Calculated properties

r2SCAN meta-GGA predicts that ordered Al0.25In0.75P (P-43m, cubic) (+2% strain applied along the [110] axis) (remark: without LO-TO splitting) has an ω_max(Γ) of 394 cm-1.
MACE-MPA-0 (machine-learned potential) predicts that B2 ruthenium aluminide (+2% isotropic strain within the (001) plane) has a min. optical phonon freq. at Γ (imag. as negative) of 262.4 cm-1.
r²SCAN+D4 predicts that arsenic pentafluoride (I4/m, tetragonal) (+0.8% isotropic strain within the (001) plane) has a volume per atom of 12.8 Å3/atom. As measured, unstrained AsF5 (P63/mmc) has a volume of 15.42 Å³/atom (diffraction).
PBE+U gives Au3Gd3Sb4 (I-43d, cubic) a volume per atom of 25.1 Å3/atom.